Calculated properties

Formula & Space group & Case & Functional & Remark & Result & expt. \\
\hline
ZrV2S2Se4 & C2/m & - & HSE06 & doubtful: it includes the strain energy of another functional's geometry & ΔE$_{f}$ -1.10 eV atom⁻¹ & - \\
YCuAg & Cmcm & - & PBEsol & - & near-Fermi-level density of states (DOS, window half-width ≈ 0.2 eV) 0.626 states/eV per atom; VRH shear modulus G 34.42 GPa; E$_{Hill}$ 91.80 GPa; free-carrier plasma energy averaged over all directions 4.479 eV; ρ$_{0λ}$ averaged over transport directions 13.12 10⁻¹⁶ Ω m²; ν$_{VRH}$ 0.333 & - \\
Au$_{2}$Pd$_{2}$SnSb & R3m & - & LDA & - & near-Fermi-level density of states (DOS, window half-width ≈ 0.2 eV) 0.376 states/eV per atom & - \\
Ba3SrAg4Se6 & Cm & - & N12 & - & ΔH$_{mix}$ relative to Ba$_{2}$Ag$_{2}$Se$_{3}$ (C2/m) and Sr$_{2}$Ag$_{2}$Se$_{3}$ (C2/m) -6.838 meV/atom & - \\
Li$_{2}$TlAlSe$_{2}$S$_{2}$ & C2 & - & PBEsol & - & incompressibility 40 GPa & - \\
SbRh$_{3}$ & Pm$\bar{3}$m & -1.2% (001) biaxial strain & HISS & - & calculated electronic band gap 0.00 eV & - \\
Rb$_{4}$MgP$_{2}$ & R$\bar{3}$m & - & r²SCAN+SOC & - & ΔE$_{f}$ -0.44 eV atom⁻¹ & - \\
D019 Fe$_{3}$Ga & P6$_{3}$/mmc & uniaxially strained by +0.8% along [0001] & r2SCAN & - & near-Fermi-level density of states (DOS, window half-width ≈ 0.2 eV) 0.564 states/eV per atom; DOS spin polarization near E$_{F}$ -32.25 %; largest single-site spin moment (m$_{max}$) 2.627 Bohr magnetons; strain energy 0.689 meV/atom; uniaxial stress σ (positive in tension) 2.167 GPa & unstrained Fe3Ga (Fm-3m): ordered moment 1.7 μB (for Fe) \\
Ge4 S4 Se1 Te1 & P1 & - & PBEsol & doubtful: the cell and its end members may not have kept one structure & ΔH$_{mix}$ relative to Ge$_{2}$TeS$_{2}$ (Cc) and Ge$_{2}$SeS$_{2}$ (Cc) 2.420 meV/atom & - \\
Ga$_{4}$Sn$_{3}$GeSe$_{4}$ & Cm & - & HSE06+D3(BJ) & - & near-Fermi-level density of states (DOS, window half-width ≈ 0.4 eV) 0.111 states/eV per atom & - \\
LaCoRh & Imma & with the lattice vectors of LaIrRh & HISS & - & net spin moment 0.60 μ_B/atom & - \\
Ga2InAsS3 & Cm & - & SevenNet-0 (machine-learned potential) & - & lowest zone-center optical phonon frequency (negative if imaginary) 20.03 cm-1 & - \\
chalcopyrite-type zinc germanium phosphide & - & -1% (110) biaxial strain & PBEsol & - & strain energy 2.246 meV/atom; mean in-plane stress (negative in compression) -1.845 GPa & - \\
CdHg$_{3}$ZnS$_{5}$ & R3m & at 0.5 GPa & GW (G0W0@r²SCAN) & - & calculated electronic band gap 0.74 eV & - \\
Ti2Nb2C3N & Cmmm & - & r2SCAN & - & calculated electronic band gap 0.00 eV & - \\
NbRh$_{2}$Zn & Fm$\bar{3}$m & - & rev-vdW-DF2 & - & cell volume per atom 14.7 Å³/atom & - \\